Q: What does DFT (PBE) give for TiTaAl4 [Amm2] (-2% biaxial strain parallel to (010))?
A: The a-axis lattice constant is 3.922 Å, the unit-cell parameter b is 3.987 Å, the lattice parameter c is 12.00 Å, the mass per unit volume is 5.957 g/cm³, the average nearest-neighbor distance ⟨dNN⟩ is 2.708 Å and the minimum first-shell distance around Ta is 2.724 Å.

In experiments on NaH2N (Fddd), the volume is 11.79 Å³/atom (diffraction).
Task: estimate the optB88-vdW result for NaH2N [P42/ncm].
Answer: volume per atom 9 A^3/atom

Q: What does DFT (PBE) give for YMn6Sn6 [P6/mmm]?
A: The theoretical Eg sampled on the k-grid (possibly larger than the full-zone gap, set to 0 when less than 0.1 eV) is 0.00 eV.

Q: What does DFT-LDA give for Ba2IrO4 [I4/mmm] ([100] axis strained uniaxially by +3%)?
A: The frequency of the lowest Γ-point optical mode (negative values denote imaginary frequencies) is 97.29 cm-1.

Task: estimate the PBE+U result for VWO5 [Pmn21] (AFM, alternating (001) planes).
Answer: theoretical Eg (direct) 1.357 eV

Q: What does PBE+D3(BJ) give for 1T-tin diselenide [P-3m1]?
A: The elastic stiffness constant C33 is 31.86 GPa, the elastic stiffness constant C44 is 11.07 GPa and the Poisson's ratio (Voigt–Reuss–Hill average) is 0.259.

Task: estimate the PET-MAD-S 1.6 (machine-learned potential) result for HgZn5SeTe5 [P3m1].
Answer: VRH shear modulus G 22.19 GPa, aggregate Young's modulus Y (VRH) 57.45 GPa, elastic stiffness constant C11 75.65 GPa, elastic stiffness constant C12 32.65 GPa, elastic stiffness constant C13 26.84 GPa and elastic stiffness constant C33 96.22 GPa

Task: estimate the GFN1-xTB (tight binding) result for AlB3N4 [Imm2] (P = 4.5 GPa).
Answer: volume per atom 9 A^3/atom

Task: estimate the DFT (PBE) result for Ni6Ge2P [P-62m] (at 6 GPa).
Answer: density of states N(E) averaged over approximately EF ± 0.2 eV 0.216 states/eV per atom

Q: What does DFT (PBE) give for HfZr3Se8 [R-3m]?
A: The volume per atom is 22 A^3/atom.

Q: What does rev-vdW-DF2 give for WReS4 [P-6m2]?
A: The magnetization M is 0.1 μ_B/atom.

Q: What does DFT (PBE) give for Sc2GeSiO7 [Cm] (remark: doubtful: it includes the strain energy of another functional's geometry)?
A: The enthalpy of formation is -2.8 eV/atom.

In experiments on unstrained HgMn (Pm-3m), the ordered moment is 3.7 μB (powder, for Mn, neutron diffraction).
Q: What does DFT (PBEsol) give for B2 HgMn ([001] axis strained uniaxially by +1%)?
A: The density of states N(E) averaged over approximately EF ± 0.4 eV is 0.587 states/eV per atom, the maximum spin magnetic moment on a single atom is 3.549 μB, the E_strained − E_unstrained is -0.043 meV atom⁻¹ and the axial stress under uniaxial loading (tensile positive) is -0.042 GPa.

Task: estimate the SevenNet-0+D3(BJ) (machine-learned potential) result for anatase hafnium oxide.
Answer: E − E_fluorite -18.77 meV atom⁻¹

Task: estimate the DFT (PBEsol) result for Mg3CdF8 [P2/m].
Answer: enthalpy of formation -3.2 eV/atom

Q: What does revTPSS give for Au4In3Sn [Pmm2] (-1.5% biaxial strain parallel to (010)) (remark: doubtful: the k-mesh, or the interpolation on it, may be too coarse)?
A: The density of states N(E) averaged over approximately EF ± 0.2 eV is 0.330 states/eV per atom.